First-principles data

Within GGA-PBE, TaNaN2 (R-3m) is found to have an average volume per atom of 12.1 Å³ per atom. Experiment gives MgGeN2 (Pna21) a band gap of 4.28 eV (film, optical transmittance). magnesium germanium nitride (R3m) was studied in SCAN, where its calculated direct band gap equals 0.503 eV. SnNiLa2O6 (P4/mmm) (at 6 gigapascals) was studied in GGA-PBE, where its net spin moment equals 0.11 μB per atom. Within GGA-PBEsol, ordered Al0.5InGa0.5O3 (R3) is found to have an average volume per atom of 10.6 Å³ per atom. LuYO3 (P3m1) (ε_biax = +3% in the (0001) plane) was studied in GGA-PBE, where its electron effective mass equals 0.41 m₀. ordered Ta0.5Nb0.5N (C2) (uniaxial [100] strain of -3.6%) was studied in revTPSS, where its orientationally averaged effective hole mass (harmonic average) equals 0.766 m₀, its energy relative to the unstrained structure equals 30.29 meV/atom and its uniaxial stress (tension positive) equals -25.07 GPa. ZrSi5N8 (Pm) (-2.4% biaxial strain in the (100) plane) was studied in GGA-PBE, where its average volume per atom equals 11.3 Å³ per atom. In experiments on unstrained GaP (F-43m), the smallest direct gap is 2.88 eV (0 K, optical absorption). cubic gallium phosphide (lattice parameters set to AlP values) was studied in PBE0, where its calculated direct band gap equals 3.246 eV. An atomically thin sheet of WTaS4 (biaxially strained in plane by +3.6%) was studied in LDA, where its D(E) averaged from about 0.2 eV below to about 0.2 eV above E_F equals 0.363 states/eV per atom, its energy relative to the unstrained structure equals 39.13 meV/atom and its average in-plane stress (tensile positive) equals 5.507 N/m. Within PET-MAD-S 1.6 (machine-learned potential), TaZrSi2 (R-3m) is found to have a formation enthalpy of -0.44 eV atom⁻¹. Within LDA, ordered Sn0.5Ge0.5Se (R-3m) (uniaxial [1-100] strain of +0.75%) is found to have an average volume per atom of 24.1 Å³ per atom. Within PBE0, ordered MnHf0.5Ti0.5O3 (R3) is found to have a calculated direct band gap of 3.513 eV and a maximum site-projected spin moment of 4.462 Bohr magnetons. Rb2ScAgBr6 (Fm-3m) was studied in GGA-PBE, where its calculated direct band gap equals 2.886 eV. Co4YSrC4 (F222) was studied in MACE-MPA-0 (machine-learned potential), where its average volume per atom equals 11.6 Å³ per atom. Within r2SCANh, V2BiTaLi4O12 (R3) (ε_biax = +1.6% in the (0001) plane) is found to have a calculated band-gap energy of 2.49 eV. In the lab, Ga0.5In0.5Sb (alloy, F-43m) shows a band gap of 0.43 eV. CuAu-ordered GaInSb2 (P-4m2) was studied in r2SCAN0, where its calculated band-gap energy equals 0.85 eV.